At the r2SCAN level, Ga$_{2}$Cu$_{2}$CaSr (P$\bar{3}$m1) shows an interband part of Im ε(ω) at a photon energy of 3 eV of 3.8 and an interband part of Im ε(ω) at a photon energy of 5 eV of 4.3.

At the HSE06 level, C$_{3}$H$_{15}$Mo$_{3}$N$_{3}$S$_{4}$ (P$\bar{1}$) shows a calculated minimum direct band gap of 1.14 eV and a calculated band gap with SOC of 1.13 eV.

According to r2SCAN, beta-GaO$_{2}$H has a H 1s electron count per atom (filled states) of 0.3 and an occupied H 1s band center relative to the valence band maximum of -5.67 eV.

According to r²SCAN+rVV10, BaSbSe$_{2}$F (P4/nmm) has a density of 5.60 g/cm3.

According to r2SCAN, AlGa$_{3}$Pd$_{4}$Ca$_{2}$ (P$\bar{4}$m2) has an interband part of Im ε(ω) at a photon energy of 0.5 eV of 109, an interband part of Im ε(ω) at a photon energy of 0.75 eV of 57, an interband part of Im ε(ω) at a photon energy of 1 eV of 39, an interband part of Im ε(ω) at a photon energy of 1.25 eV of 27, an interband part of Im ε(ω) at a photon energy of 1.5 eV of 23 and an interband part of Im ε(ω) at a photon energy of 2 eV of 10.

At the r2SCAN level, Ga$_{4}$CuRh$_{3}$Y$_{2}$ (P$\bar{4}$m2) shows an unscreened free-carrier plasma energy ħω_p of 4.35 eV, a smallest eigenvalue of the unscreened plasma frequency tensor of 3.06 eV, an energy of the lowest plasmon mode of 14.47 eV, a Q$_{LSP}$ (−ε′/ε″) at 633 nm of 0.57, a solar absorptance at zero transmittance of 36 % and a luminous transmittance T$_{lum}$ for a 10 nm thin film of 35 %.

According to r2SCAN, La2Au4Ga3Al (P-4m2) has a magnitude of the Al quadrupole coupling constant of 4.39 MHz and a frequency of the uppermost Al NQR line of 1.32 MHz.

According to r²SCAN+rVV10 shifted to the HSE06 gap, FrHCl$_{6}$ (C2/m) has a n$_{∞}$ of 1.81, a high-frequency dielectric constant of 3.28, a n at 589 nm of 1.87, a birefringence in the long-wavelength limit of 0.598, a birefringence at 589 nm of 0.704 and a direct-transition absorption onset at α = 1 × 10⁴ cm⁻¹ of 3.85 eV.

According to r2SCAN, BaZnSbF (P4/nmm) has an onset of interband transitions of 1.99 eV, a solar absorptance at zero transmittance of 69 %, a luminous transmittance T$_{lum}$ for a 10 nm thin film of 52 %, an energy width ΔE of the hyperbolic window of 0.02 eV and an average interband ε₂ between 800 and 2500 nm of 0.09.

According to r2SCAN, Ba3CaNi (Pm-3m) has a Ba-site V$_{zz}$ of -3.86 ×10²¹ V/m², an asymmetry parameter of the electric field gradient at Ba of 0.00, a magnitude of the Ba quadrupole coupling constant of 22.0 MHz, a frequency of the uppermost Ba NQR line of 11.0 MHz, a Ca-site V$_{zz}$ of 0.00 ×10²¹ V/m² and a Ni-site V$_{zz}$ of 0.00 ×10²¹ V/m².

At the r2SCAN level, Na$_{2}$B$_{2}$S$_{5}$ (Pnma) shows a volume of 21.5 Å³/atom. In the lab, Na2B2S5 (Pnma) shows a volume of 21.45 Å³/atom (diffraction).

At the r2SCAN level, Sr$_{2}$K$_{2}$TeO$_{6}$ (C2/m) shows a density-of-states mass of conduction electrons of 0.52 m_e, a conduction-band effective DOS at 300 K of 9.3e+18 cm⁻³, a splitting between the lowest and second-lowest conduction bands of 2.96 eV, a m$_{h}$ of 5.8 m_e, a DOS effective mass m*$_{DOS}$ (holes) of 6.1 m_e and a N$_{v}$ at 300 K of 3.8e+20 cm⁻³.